Calculated properties

compound & symmetry & system & theory & remark & result & expt. \\
\hline
NiCs$_3$GeO$_5$ & Cm & - & r²SCAN+U & the magnetic order is undecided & net magnetization 0.1 μB per atom & - \\
Be$_{20}$Ru$_2$Mo & Fd-3m & - & DFT (r2SCAN) & - & mass density 3.61 g/cm³; formation energy ΔE$_{cp}$ relative to the most competing phases 171 meV atom⁻¹; cohesion energy 4.16 eV per atom; density of states at the Fermi level 0.20 per eV per atom & - \\
BeRbP & C2/m & - & r²SCAN+rVV10 & - & cell volume per atom 24 Å3/atom & - \\
Ti$_3$Eu$_2$K$_2$O$_{10}$ & I4/mmm & - & DFT (r2SCAN) & - & cell volume per atom 13 Å3/atom & - \\
MoLiN$_2$ & P6$_3$/mmc & - & derived from the RPA on formation and cohesion (on PBEsol's orbitals) & - & E$_{form}$(RPA) normalised by the number of N atoms -0.95 eV & - \\
KNiBO3 & P213 & - & r²SCAN+U & - & bulk modulus B$_0$ 68 GPa & - \\
Cr$_2$Cs$_2$Cl$_5$F & Cc & - & r²SCAN+U+rVV10 & - & net magnetization 0.0 μB per atom & - \\
YLu$_3$TeSe$_5$ & P1 & - & hybrid DFT (HSE06) & - & calculated energy gap 1.7 eV & - \\
TlKCl$_4$ & I4$_1$/a & - & DFT (r2SCAN) & - & cell volume per atom 31 Å3/atom & volume 30.33 Å³/atom (diffraction) \\
Cu$_2$PbS$_2$ & I4/mmm & - & HSEsol & - & formation energy per atom -0.4 eV per atom & - \\
Os$_3$Re & P6$_3$/mmc & - & DFT (PBE) & - & formation energy per atom -0.1 eV per atom & - \\
Be$_3$Ni$_2$Hf & P6/mmm & spin-paired calculation & DFT (PBE) & - & formation energy per atom -0.4 eV per atom & - \\
NiSrSi$_3$ & I4mm & - & DFT (PBE) & - & net magnetization 0.0 μB per atom & - \\
strontium tetrafluoroberyllate & I4$_1$/amd & - & DFT (r2SCAN) & - & mass density 3.48 g/cm³; formation energy ΔE$_{cp}$ relative to the most competing phases 21 meV atom⁻¹; cohesion energy 5.42 eV per atom & - \\
Te2Cl & Pnma & no spin & HSEsol & - & calculated energy gap 1.7 eV & - \\
Pb$_4$AuCs & I4/mcm & - & DFT (r2SCAN) & - & formation energy per atom -0.2 eV per atom & - \\